First-principles data

According to LDA, ordered Ba0.5Sr0.5MoO4 in Pm has a volume of 15.0 Å³ per atom.
At the MACE-MPA-0 (machine-learned potential) level, sodium digermanate in C2/m shows a lowest optical phonon frequency at Γ (imaginary shown as negative) of -115.5 cm⁻¹.
At the r²SCAN level, Ga2Te5 in I4/m shows a unit-cell parameter a of 8.147 angstrom, a c of 6.919 angstrom, a calculated density of 5.623 g cm⁻³ and an average nearest-neighbor distance of 2.707 angstrom. In the lab, it shows a = 7.913, c = 6.848 Å (tetragonal) and a density of 5.85 g/cm³ (tetragonal, single crystal, directly measured density).
According to LDA, chalcopyrite copper gallium diselenide (+1.6% uniaxial strain along [100]) has a volume of 21.2 Å³ per atom. As measured, unstrained CuGaSe2 (I-42d) has a volume of 21.76 Å³/atom (293 K, diffraction).
At the HSE06 level, Hf2Zr2C in P4/mmm shows a calculated band gap of 0.00 eV.
According to r²SCAN, CsRb2AuC4N4 in Cc has a volume of 23.4 Å³ per atom.
At the r²SCAN level, ordered Sn0.25Ge0.5Si0.25O2 in C2/m shows a volume of 9.6 Å³ per atom.
At the EAM (force field) level, CoAgCu3 in R3m shows an elastic constant C44 of 29.20 GPa, a ν_H of 0.384, a speed of sound (longitudinal, polycrystalline) of 4.316 km s⁻¹, a transverse elastic wave velocity in the polycrystal of 1.876 km s⁻¹ and a θ_D^el of 268.2 K.
According to r²SCAN, Cs2MgSiTe4 in I-42m has a calculated band gap of 1.93 eV.
According to HSE06, alpha-germanium selenide in Pnma (-1.5% biaxial strain in the (001) plane, other dimensions held) has a calculated band gap of 1.31 eV. In the lab, unstrained GeSe (Pnma) shows a band gap of 1.2 eV (optical).
At the r²SCAN+D3(BJ) level, 4Hb-tantalum disulfide shows a density of states N(E) averaged over approximately E_F ± 0.4 eV of 0.512 states/eV per atom.
According to DD-RSH-CAM, ordered AlP0.5Sb0.5 in Pmc21 has a calculated band gap of 1.39 eV.
According to MS0, In3AlAs3Bi in R3m has a volume of 29.3 Å³ per atom.
According to HSE06, CaO2 in Cmcm (on the lattice of SrO2) has a lowest optical phonon frequency at Γ (imaginary shown as negative) of 77.19 cm⁻¹.
According to PET-OMat-S (machine-learned potential), BaAuGa2Si in I4mm has a lowest optical phonon frequency at Γ (imaginary shown as negative) of 79.86 cm⁻¹.
According to r²SCAN+D3(BJ), Ca4GeAs in P4/mmm has a ΔH_f of -0.95 eV atom⁻¹.
According to PBEsol, Al3AsSb2 in P63mc has a directionally averaged hole effective mass (harmonic mean) of 0.214 m0, a Hill-averaged shear modulus G_H of 30.45 GPa, a Young's modulus E in the Hill approximation of 77.74 GPa, an elastic constant C11 of 102.1 GPa and an elastic constant C12 of 39.21 GPa.
According to LDA, Ba2MgO3 in Immm has a calculated lowest direct band-gap energy E_dir of 2.010 eV.
According to PBEsol, ordered Zn1.5Cd0.5OS in C2 (+2% biaxial strain in the (001) plane) (remark: doubtful) has a mean high-frequency relative permittivity of 6.414 and a directionally averaged long-wavelength refractive index of 2.533.
At the rVV10 level, SnPtS2Se2 in C2/m shows a ΔH_f of -0.39 eV atom⁻¹.
At the r²SCAN level, Mg2SnGeSe6 in R3 (remark: without LO-TO splitting) shows a highest Γ-point phonon frequency of 253 cm⁻¹.
According to optPBE-vdW, C2HgN2 in I-42d (at 1 GPa) has a volume of 19.7 Å³ per atom. In experiments on C2HgN2 (I-42d) at ambient pressure, the volume is 20.64 Å³/atom (diffraction).
At the r²SCAN+SOC level, Mo3In in P4/mmm shows a volume of 17.0 Å³ per atom.
According to PBEsol+D3(BJ), rhombohedral double perovskite Ba2BiSbO6 has a volume of 15.6 Å³ per atom. In the lab, it shows a volume of 15.66 Å³/atom (diffraction).